{"formula": "wurtzite gallium nitride", "xc": "AFQMC on cohesion (against r²SCAN)", "AFQMC correction to the cohesive energy [eV/atom]": 0.14}
{"formula": "LiAlO2 (lithium aluminate)", "sg": "P63mc", "xc": "DFT (r2SCAN)", "bulk modulus B_0 [GPa]": 152}
{"formula": "K5I4Br", "sg": "R-3m", "xc": "r²SCAN+rVV10", "ΔH_f [eV/atom]": -1.75}
{"formula": "CuLuS2", "sg": "Cm", "xc": "DFT (r2SCAN)", "ΔH_f [eV/atom]": -1.55}
{"formula": "Gd5H7S4", "sg": "R3m", "xc": "DFT-PBE", "calculated E_g [eV]": 0.88}
{"formula": "HfAsPS2", "sg": "R3m", "xc": "r²SCAN+rVV10", "magnetic moment [μB per atom]": 0.00}
{"formula": "NiScSi", "sg": "P63/mmc", "xc": "DFT (r2SCAN)", "atomic volume [Å^3/atom]": 14.9, "measured": "NiScSi (Pnma): volume 14.81 Å³/atom (diffraction)"}
{"formula": "PdBa2O2I2", "sg": "I4/mmm", "xc": "DFT-PBE", "atomic volume [Å^3/atom]": 29.1}
{"formula": "LiOH·H2O", "sg": "C2/m", "xc": "DFT (r2SCAN)", "volumetric mass density [g/cm³]": 1.55, "decomposition energy ΔE_d (compound minus competing phases) [meV/atom]": -18, "crystal binding energy relative to isolated atoms [eV/atom]": 3.74, "measured": "density 1510 kg/m³ (monoclinic, 298 K)"}
{"formula": "LiLaTc2O6", "sg": "Pmc21", "xc": "DFT (r2SCAN)", "atomic volume [Å^3/atom]": 11.8}
{"formula": "CrF4 (chromium tetrafluoride)", "sg": "Cc", "xc": "r²SCAN+U", "ΔH_f [eV/atom]": -2.56, "measured": "CrF4 (phase not stated): formation enthalpy -286.5 kcal/mol (298 K)"}
{"formula": "P4O9 (tetraphosphorus nonaoxide)", "sg": "R3", "xc": "DFT-PBE", "ΔH_f [eV/atom]": -1.85}